Simulation summary

- thortveitite-type yttrium disilicate, +1.5% biaxial strain in the (001) plane: PET-MAD-S 1.6+D3(BJ) (machine-learned potential) volume per atom 13.1 A^3/atom [experimental value: unstrained Y2Si2O7 (C2/m): volume 12.92 Å³/atom (280 K, diffraction)]
- trigonal Ti2VS4Se2 in P3m1, -3% biaxial strain in the (0001) plane: PBE+D3(BJ) perpendicular strain ε_⊥ along the (0001) normal 2.329 %
- SrCaTa2O6 in P4/mmm: PBE wavenumber of the lowest-lying optical phonon at the Brillouin zone centre (negative if imaginary) -79.10 cm⁻¹
- rutile hafnium oxide: RPBE (remark: doubtful: it includes the strain energy of another functional's geometry) ΔE_f -3.23 eV atom⁻¹ [experimental value: HfO2 (monoclinic, P21/c): formation enthalpy -1144.7 kJ/mol (298 K)]
- monoclinic InGaAlN3 in Cm, -1.2% uniaxial strain along [100]: PBE energy difference ΔE with respect to the unstrained lattice 1.368 meV per atom, uniaxial normal stress (compression negative) -2.803 GPa
- tetragonal In4PAs3 in I-42m: GFN1-xTB (tight binding) (remark: without LO-TO splitting) top zone-centre optical mode 324 cm⁻¹
- hexagonal CoAg in P-6m2: PBEsol ΔE_f 0.47 eV atom⁻¹
- trigonal Mo2S2SeTe in P3m1, +0.5% biaxial strain in the (0001) plane: rVV10 a-axis length 3.360 Å, c 13.04 Å, mass density 6.024 g/cm3, average nearest-neighbor distance 2.525 Å, distance from selenium to the closest atom in its first coordination shell 2.578 Å, longest Se–X distance (X = first-shell neighbor) 2.578 Å
- orthorhombic Ta3VSe10 in Amm2: PBEsol volume per atom 31.2 A^3/atom
- orthorhombic Rb2PtS2 in Immm, +1.5% biaxial strain in the (001) plane: PET-OMAD-S (machine-learned potential) volume per atom 26.2 A^3/atom [experimental value: unstrained Rb2PtS2 (Immm): volume 26.33 Å³/atom (diffraction)]
- C40 niobium disilicide, -1.5% uniaxial strain along [1-100]: PBEsol average transverse strain 0.232 %
- orthorhombic HfVH3 in Cmcm: MACE-MPA-0 (machine-learned potential) volume per atom 8.5 A^3/atom
- rhombohedral Ga3AlO6 in R3, +3.6% uniaxial strain along [11-20], other dimensions held: PBEsol average nearest-neighbor distance 1.924 Å, distance from oxygen to the closest atom in its first coordination shell 1.890 Å, longest O–X distance (X = first-shell neighbor) 2.156 Å
- orthorhombic InGaAlSb3 in Imm2: HSE06@PBE calculated lowest direct bandgap 0.876 eV
- monoclinic HfTi3Si4 in Pm: vdW-DF-cx volume per atom 15.4 A^3/atom
- tetragonal Hg4MgSeTe4 in I-4: HSE03 calculated lowest direct bandgap 0.338 eV
- TiW2TaSi4 in Pmm2: MS2 (remark: doubtful: it includes the strain energy of another functional's geometry) ΔE_f -0.11 eV atom⁻¹
- trigonal LaPIn2O6 in P-3m1: SCAN calculated lowest direct bandgap 2.029 eV
- ScNbO4 in P-4m2, at 4 GPa: GLLB-SC (remark: doubtful) average electron effective mass 0.94 mₑ
- orthorhombic tridymite (silica) in C222_1, +2.4% uniaxial strain along [100]: PBE longest Si–X distance (X = first-shell neighbor) 1.625 Å
- tetragonal PZT 50/50 (Pb2ZrTiO6) in P4/mmm, at 12 GPa: PBE (remark: doubtful) average electron effective mass 0.74 mₑ
- NaCl-type zirconium monoboride: PBE DOS near E_F (about ±0.2 eV) 0.594 states/eV per atom, Fermi velocity averaged over the Fermi surface 6.364 10⁵ m/s, polycrystalline shear modulus in the Voigt-Reuss-Hill approximation 83.34 GPa, Young's modulus E in the Hill approximation 213.1 GPa, elastic stiffness constant C11 360.6 GPa, elastic stiffness constant C12 60.59 GPa
- NaLaZr2O6 in Fm-3m: PBEsol relative total energy (P4/mmm phase taken as zero) 99.58 meV per atom
- Sr2BiTaO6 in Pmm2, at 6 GPa: PBEsol a-axis length 3.938 Å, b 7.559 Å, c 5.163 Å, mass density 7.144 g/cm3, average nearest-neighbor distance 2.075 Å, distance from strontium to the closest atom in its first coordination shell 2.364 Å